DFT results

According to PET-OMAD-S (machine-learned potential), orthorhombic WSi<sub>3</sub>O<sub>8</sub> (Cmmm) (remark: without LO-TO splitting) has a highest optical phonon frequency at Γ of 874 cm^-1. According to PBEsol, orthorhombic yttrium scandium nitride (YSc<sub>2</sub>N<sub>3</sub>) (Immm) (remark: without LO-TO splitting) has a highest optical phonon frequency at Γ of 547 cm^-1. At the r2SCAN level, a sheet of vanadium disulfide (+0.75% in-plane uniaxial strain perpendicular to the shortest lattice vector) (remark: without LO-TO splitting) shows a highest optical phonon frequency at Γ of 440 cm^-1. According to MACE-MPA-0 (machine-learned potential), Mo2Ti3N5 (I4/mmm) (remark: without LO-TO splitting) has a highest optical phonon frequency at Γ of 503 cm^-1. According to PET-OMat-S (machine-learned potential), orthorhombic La-Eu-Al compound LaEuAl<sub>8</sub> (Cmmm) (remark: without LO-TO splitting) has a highest optical phonon frequency at Γ of 385 cm^-1. At the LDA level, antiperovskite Sr<sub>3</sub>NSb (remark: without LO-TO splitting) shows a highest optical phonon frequency at Γ of 265 cm^-1. According to PBE+D3(BJ), rhombohedral MoSeTe (R3m) ((0001) in-plane biaxial strain of +2.4%, no out-of-plane cell relaxation) (remark: without LO-TO splitting) has a highest optical phonon frequency at Γ of 311 cm^-1. According to PBE, antifluorite lithium sulfide (under biaxial strain of +1.2% in the (110) plane) (remark: without LO-TO splitting) has a highest optical phonon frequency at Γ of 372 cm^-1. In experiments on unstrained Li2S (Fm-3m), the highest zone-centre phonon is 373 cm⁻¹ (powder, Raman spectroscopy). According to Tersoff (force field), wurtzite ZnO (P63mc) (+1% uniaxial strain along [11-20]) (remark: without LO-TO splitting) has a highest optical phonon frequency at Γ of 678 cm^-1. In the lab, ZnO (P63mc) shows a highest zone-centre phonon of 552 cm⁻¹ (the silent B1 mode, at 10 K, by inelastic neutron scattering, on a single crystal). At the PBE level, rhombohedral aluminum hydride (R-3c) (+2% uniaxial deformation along [0001], cell otherwise fixed) (remark: without LO-TO splitting) shows a highest optical phonon frequency at Γ of 1963 cm^-1. According to PBEsol, half-Heusler LuNiBi (F-43m) (remark: without LO-TO splitting) has a highest optical phonon frequency at Γ of 184 cm^-1. According to PBEsol, rhombohedral ordered Ge<sub>0.5</sub>Si<sub>2.5</sub>N<sub>4</sub> (R-3m) ((0001) in-plane biaxial strain of -3%, no out-of-plane cell relaxation) (remark: without LO-TO splitting) has a highest optical phonon frequency at Γ of 1016 cm^-1.